Computed values

According to HSE06 hybrid DFT, orthorhombic Cd3MgS3Se (space group Pmmm, #47) ((100) in-plane biaxial strain of -0.75%) has an average volume per atom of 20.2 Å3/atom.
At the DFT (PBEsol) level, SrLaAgZn (space group Pm) (Pm order with 75% unlike pairs) shows an average volume per atom of 28.1 Å3/atom.
According to r2SCAN meta-GGA, ErNiAs (space group F-43m) has a bulk elastic modulus of 112 GPa.
According to PET-OMAD-S (machine-learned potential), orthorhombic Al2NP (space group Pmn2_1, #31) has a lowest zone-center optical phonon frequency (negative if imaginary) of 112.7 cm⁻¹.
According to MACE-MPA-0 (machine-learned potential), CsCuCoS2 (space group I-4m2) (+4.5% uniaxial strain along [001]) has an average volume per atom of 22.0 Å3/atom.
According to HSE06 hybrid DFT, an isolated sheet of ordered Hf0.75Ti0.25S2 (constrained to the Hf3TiSe8 lattice) has a calculated band gap Eg of 1.83 eV.
According to r2SCAN+rVV10, Sn2S3Se (space group P3m1) (+2% biaxial strain in the (0001) plane) has a conduction-band effective mass of 0.38 m0.
According to HSE06 hybrid DFT, monoclinic ordered Mo0.5W0.5Pt2 (space group C2/m, #12) has a calculated band gap Eg of 0.00 eV.
According to MACE-MPA-0 (machine-learned potential), tetragonal CdPb3Se4 (space group P4/mmm, #123) ((100) in-plane biaxial strain of -2%) has an elastic strain energy of 5.876 meV/atom and an avg. in-plane stress (+ = tension) of -1.677 GPa.
In experiments on C8H20AuF6N4P (C2/m) at ambient pressure, the volume is 9.40 Å³/atom (90 K, diffraction). According to SevenNet-l3i5+D3(BJ) (machine-learned potential), monoclinic C8H20AuF6N4P (space group C2/m, #12) (under 3 GPa pressure) has an average volume per atom of 8.2 Å3/atom.
According to r2SCAN meta-GGA, cubic AlCr (space group Pm-3m, #221) (remark: not the ground state) has a ρ_calc of 4.707 g cm⁻³, a mean NN distance of 2.625 Å, a cell parameter a of 3.032 Å and an average Cr-site bond length (8 nearest neighbors) of 2.625 Å.
At the HLE16 level, monoclinic GaBr2I (space group C2/m, #12) (under 6 GPa pressure) shows a conduction-band effective mass of 2.98 m0.
According to SOGGA, monoclinic Ga5Cu2Ag (space group Cm, #8) has a calculated band gap Eg of 0.00 eV.
According to PBEsol+DMFT, 1T-palladium diselenide (space group P-3m1, #164) (initial structure: C2/m) has a maximum dynamically screened moment of a d shell in the paramagnetic state of 0.024 μB, a largest instantaneous d-shell moment m_inst of 0.952 μB and a mass enhancement m*/m of 1.035.
At the DFT (PBEsol) level, cubic ZnKRbTe (space group F-43m, #216) (constrained to the RbKHgTe lattice) shows a bulk elastic modulus of 15 GPa.
At the DFT (PBEsol) level, tetragonal MnNaKH6 (space group I-4m2, #119) shows a cell parameter a of 5.433 Å, a length of lattice vector c of 7.682 Å, a ρ_calc of 1.802 g cm⁻³ and a mean NN distance of 1.884 Å.
Experiment gives SbF3 (Ama2) at ambient pressure a refractive index of 1.574 (at 589 nm, least principal value). At the HSE06+BSE level, hexagonal SbF3 (antimony trifluoride) (space group P6_3, #173) (under 4 GPa pressure) shows a lowest direct exciton binding energy of 0.954 eV, an optical gap (lowest bright exciton) of 5.127 eV and a refractive index at 589 nm including excitonic effects of 1.896.
At the HSE06 hybrid DFT level, C10H14O4Pt (space group P-1) (at 6 GPa) (remark: doubtful) shows a hole conductivity effective mass (directional harmonic mean) of 1.287 m0.
Experimentally, YVO4 (I41/amd) has a band gap of 3.8 eV (zircon, single crystal, optical absorption and reflectance). At the HSE06 hybrid DFT level, zircon-type yttrium orthovanadate shows a calculated band gap Eg of 4.45 eV.
At the r2SCAN meta-GGA level, monoclinic GaSc3O (space group C2/c, #15) shows an average volume per atom of 17.8 Å3/atom.
At the PET-OMat-S (machine-learned potential) level, orthorhombic Be2HgMgCd4Te8 (space group Imm2, #44) (under +2.4% shear between [001] and [010]) shows an elastic strain energy of 1.294 meV/atom and a tangential stress of 0.523 GPa.
At the DFT (PBEsol) level, AlNbCN (space group P4/mmm) shows a ρ_calc of 6.037 g cm⁻³, a mean NN distance of 2.149 Å, a cell parameter a of 3.056 Å, a length of lattice vector c of 4.299 Å and an average Al-site bond length (6 nearest neighbors) of 2.157 Å.
At the revTPSS level, tetragonal ZrHf4BN4 (space group I4/m, #87) shows a N(E) within ~0.2 eV of EF of 0.248 states/eV per atom.
According to mBEEF, D019 Ir3W ((11-20) in-plane biaxial strain of -0.8%) has a N(E) within ~0.2 eV of EF of 0.507 states/eV per atom.